Computed values

HSE run on MgZrCo2 in Fm-3m finished: volume = 14.2 Å³/atom
PET-OMAD-S (machine-learned potential) run on CsRb3Cu2Sn2 in #6 finished: lowest optical-branch frequency at the BZ center (negative for an imaginary mode) = 27.89 cm-1
SevenNet-0+D3(BJ) (machine-learned potential) run on Pb2ZnO3 in #164 finished: formation energy from the elements = -1.03 eV atom⁻¹
PET-MAD-S 1.6 (machine-learned potential) run on ordered V3As0.75P0.25 in #202 finished: volume = 12.8 Å³/atom
optB88-vdW run on Pt2PbSn in #43 finished: average DOS within approximately ±0.4 eV of the Fermi level = 0.428 states/eV per atom
BEEF-vdW run on C5RuSe5 in C2/c, at 8 GPa finished: computed band-gap energy = 0.47 eV
LDA run on HfCuSiAs in #129, strained +2.25% in shear between [001] and [100] finished: computed band-gap energy = 0.00 eV
B3LYP run on Mg2Hg2S3Se in R3m finished: computed Eg (direct) = 1.483 eV
PBE0-1/3 run on In2Al5P6As in R3m finished: computed band-gap energy = 3.12 eV
rev-vdW-DF2 run on Sc2CF2 in R-3m finished: lowest optical-branch frequency at the BZ center (negative for an imaginary mode) = 171.3 cm-1
HSE run on Hf2NbGe2 in #127 finished: formation energy from the elements = -0.79 eV atom⁻¹
HSE run on molysite (iron trichloride) (remark: not the ground state) finished: net magnetic moment μ = 1.25 μB/atom
SevenNet-0 (machine-learned potential) run on CrRu2ZnN in #123 finished: modulus of rigidity (Hill average) = 37.90 GPa, E_VRH = 109.0 GPa, C11 = 411.7 GPa, C12 = 236.3 GPa, C13 = 244.3 GPa, C33 = 356.0 GPa
PET-OMat-S (machine-learned potential) run on Cu2CdSiTe4 in Ama2, +4.5% shear strain between [100] and [010] finished: strain energy per atom = 2.520 meV per atom, stress in shear = 0.619 GPa
HSEsol run on IrB in Cmcm finished: volume = 10.9 Å³/atom
GGA-PBEsol run on CoRh2Te2Se2 in #74 finished: volume = 19.9 Å³/atom
r²SCAN run on HfPtNi4 in F-43m, +1.12% shear strain between [001] and [110] finished: mean NN distance = 2.485 angstrom, minimum first-shell coordination distance d_min of Hf = 2.765 angstrom, longest Hf–neighbour distance in the first coordination sphere = 2.913 angstrom
rVV10 run on TiZrTaSe6 in #156, +1.5% (0001) biaxial strain finished: average DOS within approximately ±0.2 eV of the Fermi level = 0.444 states/eV per atom, strain energy per atom = 4.049 meV per atom, mean biaxial stress (tension positive) = 1.736 GPa
PBEsol+SOC run on Mn3PbGe2 in #191 finished: net magnetic moment μ = 0.95 μB/atom
PET-OMat-S (machine-learned potential) run on Ni7Si in #187 finished: modulus of rigidity (Hill average) = 68.90 GPa, E_VRH = 186.1 GPa, C11 = 318.0 GPa, C12 = 170.4 GPa, C13 = 132.4 GPa, C33 = 360.6 GPa
rev-vdW-DF2 run on Hf3PtS4Te4 in #10, +1% (100) biaxial strain finished: volume = 26.0 Å³/atom
LDA run on CaCrS2 in #129 finished: formation energy from the elements = -1.17 eV atom⁻¹
PET-OMat-S (machine-learned potential) run on CrCo2 in #63, -2% (001) biaxial strain finished: volume = 10.3 Å³/atom
GGA-PBEsol run on Cs2FeSe2O6 in R-3m finished: net magnetic moment μ = 0.36 μB/atom
PBEsol+DMFT run on VRuCoGa in #216 finished: maximum dynamically screened moment of a d shell in the paramagnetic state = 0.616 Bohr magnetons, instantaneous d-shell moment (maximum over sites) = 1.801 Bohr magnetons, effective mass enhancement = 1.775
rev-vdW-DF2 run on W3S2Se2Te2 in #156, at 1 GPa finished: computed Eg (direct) = 1.472 eV
MGGAC run on AuPTe in Cm finished: average DOS within approximately ±0.2 eV of the Fermi level = 0.247 states/eV per atom, average band velocity magnitude at EF = 6.788 10⁵ m/s
r²SCAN run on NbIrSi in #62 finished: bulk modulus = 262 GPa
optB88-vdW run on 1T-titanium(IV) telluride in #164, (11-20) plane strained biaxially by -3%, remaining dimensions unchanged finished: average DOS within approximately ±0.2 eV of the Fermi level = 0.487 states/eV per atom, average band velocity magnitude at EF = 3.945 10⁵ m/s, strain energy per atom = 13.82 meV per atom, mean biaxial stress (tension positive) = -2.788 GPa
MS1 run on AlInTeS5 in #1 (remark: doubtful: it includes the strain energy of another functional's geometry) finished: formation energy from the elements = -0.47 eV atom⁻¹
GGA-PBEsol run on KLiCrO4 in #82, +2% (001) biaxial strain finished: volume = 17.6 Å³/atom; vs experimental value: unstrained KLiCrO4 (Pna21): volume 15.01 Å³/atom (diffraction)
HSE run on Ca2LaRuO6 in #12 finished: formation energy from the elements = -2.48 eV atom⁻¹